According to rVV10, M'-YTaO4 [P2/c] has a length of lattice vector a of 5.163 angstrom, a b of 5.515 angstrom, a unit-cell parameter c of 5.359 angstrom and a lattice angle β of 96.24 °. When it is measured, a = 5.109, c = 5.296 Å (powder, synchrotron X-ray diffraction, on the paper's own axes).